Computed values

revPBE predicts that a neutral Nb-on-Ti antisite in TiNbH4 (R-3m) (24-atom cell) has a DOS within ~0.4 eV of E<sub>F</sub> of 0.361 states/eV per atom. PET-MAD-S 1.6 (machine-learned potential) predicts that the (10-10) surface of HfTa2C3 (P-3m1) (11.0 Å film) has a surface energy σ of 4.03 J/m^2. LAK predicts that In on the Ge site in ordered Sn<sub>0.25</sub>Si<sub>0.625</sub>Ge<sub>0.125</sub> (P3m1) (1 in 4) (remark: doubtful) has a DOS within ~0.4 eV of E<sub>F</sub> of 0.102 states/eV per atom. GLLB-SC gives a (11-20) slab of wurtzite GaP (7.8 Å film) a calculated minimum vertical band gap of 3.147 eV. In experiments on GaP (P63mc), the band gap is 2.19 eV (nanostructure, film, 10 K, photoluminescence excitation).